[r2SCANh] ordered Cd0.75Zn0.25Te0.0625S0.9375 in R3m, rhombohedral: computed fundamental gap including spin–orbit effects = 2.07 eV, ρ = 4.75 g/cm³, energy relative to the most stable decomposition products = 25 meV per atom
[r2SCAN] CoFe14Tc in Cmmm, orthorhombic: modulus of elasticity in shear = 70 GPa, Young's modulus of elasticity = 183 GPa
[RPBE] Heusler Co2FeGe in Fm-3m, (110) surface (remark: on (110), O next to Fe, H to Co): dissociative adsorption barrier of gas-phase H2O (RPBE) = 0.57 eV, dissociation barrier of adsorbed H2O (RPBE) = 0.76 eV, RPBE transition-state energy for H2O dissociation = 0.573 eV
[RPBE] B4Co3Mn in Pm, monoclinic, (001) slab, slab: large: H adsorption energy (RPBE) = -0.35 eV, Cl adsorption energy (RPBE) = -1.32 eV, hydrogen adsorption energy minus chlorine adsorption energy calculated with the RPBE functional = 0.97 eV
[r2SCAN] O3V2 in Ia-3, cubic, (110) slab: surface energy per unit area = 1.3 J/m²
[r2SCAN] Co4GaRu in C2/m, monoclinic, (11-2) slab: WF = 4.8 eV
[HSE06] Cl2La2O7Ta2 in C2/m, monoclinic: computed energy band gap = 4.5 eV
[r2SCAN, against HSE06's band edges] AgMoO6P in P21/c, monoclinic, N_O defect: E_C − E_D = 2.42 eV, deepest defect transition level, from the nearer of the VBM and CBM = 1.44 eV, acceptor charge transition level referenced to the VBM = 1.44 eV, defect capture barrier E_b (classical) = 0.48 eV, acceptor-related emission peak energy = 1.18 eV
[r2SCAN] MgRhSc4 in F-43m, cubic: E_form = -0.4 eV atom⁻¹
[r2SCAN] Al13Rh4 in C2/m, monoclinic, (100) slab: WF = 4.1 eV
[r2SCAN] BiNd5Pd2 in I4/mcm, tetragonal (remark: 4f moments left out): magnetization M = 0.0 μ_B/atom
[r2SCAN] BiCu3S4 in I-42m, tetragonal: E_form = -0.3 eV atom⁻¹
[RPBE] BPd5 in P21/c, monoclinic, (021) slab: surface energy per unit area = 1.2 J/m²
[r2SCAN] Er2Ge7Ni12 in P-6, hexagonal: E_form = -0.5 eV atom⁻¹
[r2SCAN] AlB8NbTa2 in P6/mmm, hexagonal: ρ = 8.71 g/cm³, energy relative to the most stable decomposition products = 72 meV per atom, energy of cohesion = 6.83 eV atom⁻¹, Fermi-level density of states = 0.24 per eV per atom
[PBEsol] FeTi63 in Fmm2, orthorhombic: E_form = 0.0 eV atom⁻¹
[r2SCAN] HfZrTc2 in Fm-3m, (211) surface: surface energy per unit area = 2.6 J/m²
[HSE06] Ca2V2O7 in P-1: computed smallest direct gap = 4.71 eV, ρ = 3.34 g/cm³, energy relative to the most stable decomposition products = -38 meV per atom; vs experiment: band gap 2.67 eV (powder, UV-visible absorption edge)
[r2SCAN] O4RuTa in C2/m, monoclinic: ρ = 8.53 g/cm³, energy relative to the most stable decomposition products = 107 meV per atom, energy of cohesion = 6.41 eV atom⁻¹, Fermi-level density of states = 0.14 per eV per atom
[DD-RSH-CAM with spin-orbit coupling] Ge4Lu6O17 in P2/c, monoclinic: computed DD-RSH-CAM minimum direct gap minus fundamental gap = 0.00 eV
[r2SCAN+rVV10] Ag4Cd in I4/m, tetragonal: modulus of elasticity in shear = 30 GPa, Young's modulus of elasticity = 83 GPa
[r2SCAN+U] Ba15Cu8MnO24 in P1, triclinic: modulus of elasticity in shear = 37 GPa, Young's modulus of elasticity = 98 GPa
[r2SCAN] Co3Si5Tm2 in C2/c, monoclinic: modulus of elasticity in shear = 95 GPa, Young's modulus of elasticity = 236 GPa
[r2SCAN+rVV10] Sc2Ti2O7 in C2/m: ρ = 3.46 g/cm³, energy relative to the most stable decomposition products = 25 meV per atom, energy of cohesion = 7.06 eV atom⁻¹
[r2SCAN+U] beta-CrPO4 in Cmcm: magnetization M = 0.0 μ_B/atom
[r2SCAN] Al3Co5 in Cmmm, orthorhombic: computed energy band gap = 0.0 eV
[r2SCAN] Fe3Ni in Cmmm, (010) surface: surface energy per unit area = 2.4 J/m²
[r2SCANh] B20 CoSi in P213, cubic: E_form = -0.4 eV atom⁻¹; vs experiment: formation enthalpy -100.4 kJ/mol (298 K)
[r2SCAN] AlCo4Fe3 in Im-3m, cubic, (211) slab: surface energy per unit area = 2.9 J/m²
[r2SCAN] Ba2HoO6Sb in Fm-3m, cubic: E_form = -3.0 eV atom⁻¹
[r2SCAN] NaPd3S4 in Pm-3n, cubic: volume per atom = 18 Å^3/atom
[HSE06] Sr2H3I in P-3m1: computed smallest direct gap = 3.61 eV, computed fundamental gap including spin–orbit effects = 3.02 eV